Computed values

crystal; symmetry; case; method; remark; result; experimental value
Fe2Pt3Pd7; C2/m; -; HSE12s; -; magnetic moment per atom 0.94 μ_B/atom; -
CaSnCl4; C2/m, No. 12; (100) in-plane biaxial strain of +3.6%; RS-DDH; -; calculated E_g 4.62 eV; -
Zn2SnSiAs4; I-42m, No. 121; -; r2SCAN meta-GGA; -; hole effective mass (harmonic mean over directions) 0.106 m0; -
TaZrCoSi2; C2/m, No. 12; -; MS-PBEl; doubtful: it includes the strain energy of another functional's geometry; heat of formation -0.71 eV atom⁻¹; -
Ti3Au5; P4/mmm, No. 123; -; PBEsol+DMFT; -; "maximum long-time d-shell magnetic moment in the paramagnetic phase 0.437 μB; maximum short-time (τ = 0) d-shell moment 1.700 μB; quasiparticle mass enhancement 1.410"; -
Ta3Y2S6; R32, No. 155; -; DFT (PBEsol); -; "density 7.532 g/cm3; nearest-neighbor distance averaged over all atoms 2.525 Å; lattice parameter a 5.772 Å; unit-cell parameter c 20.93 Å; ⟨d_NN⟩ (Y site, 9-fold coordination) 2.929 Å"; -
Ga2STe2; Imm2, No. 44; (100) in-plane biaxial strain of +1.5%; r2SCAN meta-GGA; doubtful; effective mass of electrons 0.19 m0; -
MgZnS2; Cc, No. 9; -; HSE06 hybrid DFT; -; heat of formation -1.24 eV atom⁻¹; -
MgCdZn2O4; P3m1, No. 156; -; DFT (PBEsol); -; heat of formation -1.65 eV atom⁻¹; -
As2SeOBr2; Pm; -; rev-vdW-DF2; -; mean atomic volume 24.2 Å³ per atom; -
Y3Rh2Pt; P4/mmm, No. 123; -; DFT (PBEsol); -; heat of formation -0.93 eV atom⁻¹; -
Ti4Mn2Rh4Au2Al3Ga; Fmm2; -3% uniaxial strain along [010]; r2SCAN meta-GGA; -; mean atomic volume 14.0 Å³ per atom; -
Pt4MgGa5; Cm, No. 8; under uniaxial strain of +1% in the [001] direction; r2SCAN meta-GGA; -; "lattice parameter a 12.97 Å; unit-cell edge length b 4.216 Å; unit-cell parameter c 7.390 Å; density 11.55 g/cm3; nearest-neighbor distance averaged over all atoms 2.553 Å; shortest Pt–neighbor distance in the first coordination shell 2.498 Å"; -
C26H16Te2; P21/c, No. 14; -; DFT-LDA; doubtful: it includes the strain energy of another functional's geometry; heat of formation 0.09 eV atom⁻¹; -
Fe4CoNi3; P4mm, No. 99; (100) in-plane biaxial strain of +3%; LAK; -; "N(E) within ~0.2 eV of E_F 0.687 states/eV per atom; spin polarization P close to the Fermi level -66.16 %; maximum site-projected spin moment 2.941 μB"; -
W2Co3Al3; P4mm; -; EAM (force field); "doubtful: it relaxed to a cell whose proportions differ from the given one's by over 8%; without LO-TO splitting"; highest-frequency Γ mode without LO–TO splitting 294 1/cm; -
InBiSe2; Pm; -; r2SCAN meta-GGA; -; "N(E) within ~0.4 eV of E_F 0.364 states/eV per atom; energy relative to the R3m ordering with 40% unlike pairs 74.73 meV/atom"; -
PNO2F6; C2/m, No. 12; -; rev-vdW-DF2; -; "unit-cell edge length b 5.592 Å; density 2.697 g/cm3; nearest-neighbor distance averaged over all atoms 1.487 Å; lattice angle β of the conventional cell 91.28 °"; -
SeO3 (selenium(VI) oxide); Cmcm, No. 63; under an applied pressure of 2 GPa; rev-vdW-DF2; -; mean atomic volume 16.8 Å³ per atom; SeO3 (P-421c) at ambient pressure: volume = 15.32 Å³/atom (diffraction)
Hf3ZrO8; Cc, No. 9; -; SevenNet-0+D3(BJ) (machine-learned potential); -; compression modulus 192 GPa; -
MgIrSn2; Cmcm, No. 63; under uniaxial strain of -3% in the [001] direction; r2SCAN meta-GGA; -; "lattice parameter a 4.147 Å; unit-cell edge length b 9.906 Å; unit-cell parameter c 7.874 Å; density 9.322 g/cm3; nearest-neighbor distance averaged over all atoms 2.744 Å; shortest Ir–neighbor distance in the first coordination shell 2.724 Å"; -
Al2TeSe; P-6m2, No. 187; -; r²SCAN+D3(BJ); -; effective mass of electrons 0.55 m0; -
InAl3STe5; Cm, No. 8; -; optB88-vdW; -; mean atomic volume 31.1 Å³ per atom; -
C2Cl3N; Cmc21, No. 36; under an applied pressure of 3 GPa; SevenNet-0+D3(BJ) (machine-learned potential); -; mean atomic volume 16.6 Å³ per atom; -
Pb5Se4Te; P63/mmc, No. 194; -; DFT (PBEsol); -; "density 6.759 g/cm3; nearest-neighbor distance averaged over all atoms 3.009 Å; lattice parameter a 5.210 Å; unit-cell parameter c 30.93 Å"; -
VRhCoIr; Pmmm; +1.6% biaxial strain in the (001) plane; r2SCAN meta-GGA; -; "d_max from Co to its first coordination shell 2.658 Å; lattice strain Δd/d_0 of the (001) planes -1.320 %"; -
LiAgIn2Se4; I-4, No. 82; +2% biaxial (100) strain at constant perpendicular cell length; HSE06 hybrid DFT; -; effective mass of electrons 0.17 m0; -
Zr4Ta2SiC4; C2/m, No. 12; under an applied pressure of 4 GPa; optB88-vdW; -; calculated E_g 0.00 eV; -
LaHI2; R3m, No. 160; -; r²SCAN+D3(BJ); -; "hole effective mass (harmonic mean over directions) 2.088 m0; VRH shear modulus G 13.92 GPa; Hill Young's modulus E_H 34.53 GPa; elastic stiffness coefficient c11 69.72 GPa; elastic stiffness coefficient c12 16.06 GPa"; -
hexagonal-diamond germanium; -; +4.5% biaxial (11-20) strain at constant perpendicular cell length; DFT (PBEsol); -; "E(ε) − E(0) 43.66 meV/atom; avg. in-plane stress (+ = tension) 6.218 GPa"; -
MnCo3Pt2Ni2; P-4m2, No. 115; -; r2SCAN meta-GGA; -; "aggregate compressional wave velocity V_P 5.101 km/s; aggregate shear-wave velocity V_S 2.648 km/s; θ_D^el 381.6 K"; -
TaNb3B4; Pm-3m, No. 221; under uniaxial strain of +1.6% in the [110] direction; DFT (PBEsol); -; mean atomic volume 12.0 Å³ per atom; -